Measurements on unstrained SiC (R3m) find a volume of 10.33 Å³/atom (diffraction). At the r²SCAN level, 4H-silicon carbide (+0.8% axial strain in the [11-20] direction) shows a volume per atom of 10.4 Å³ per atom.
At the HISS level, In5N2PAs2 (R3m) (+1.6% biaxial strain in the (0001) plane) shows a volume per atom of 22.3 Å³ per atom.
Experiment gives Mg3BN3 (P63/mmc) a volume of 12.46 Å³/atom (diffraction). According to MS-PBEl, tetragonal magnesium boron nitride (P4/mmm) has a volume per atom of 10.9 Å³ per atom.
At the HSE06 level, AgCuHgGeS4 (I-4) shows a volume per atom of 21.7 Å³ per atom.
As measured, MgTe2 (Pa-3) has a volume of 28.89 Å³/atom (diffraction). At the PBEsol level, pyrite-type magnesium ditelluride shows a volume per atom of 28.6 Å³ per atom.
As measured, unstrained GaSe (P63/mmc) has a volume of 24.24 Å³/atom (diffraction). At the rev-vdW-DF2 level, gamma′-gallium(II) selenide (-3% biaxial strain parallel to (0001)) shows a volume per atom of 23.9 Å³ per atom.
At the rev-vdW-DF2 level, 4H-tin(IV) sulfide (P63mc) (-1% biaxial strain parallel to (0001)) shows a volume per atom of 22.8 Å³ per atom.
At the r2SCAN-L level, CdLuNO (Pmma) shows a volume per atom of 15.5 Å³ per atom.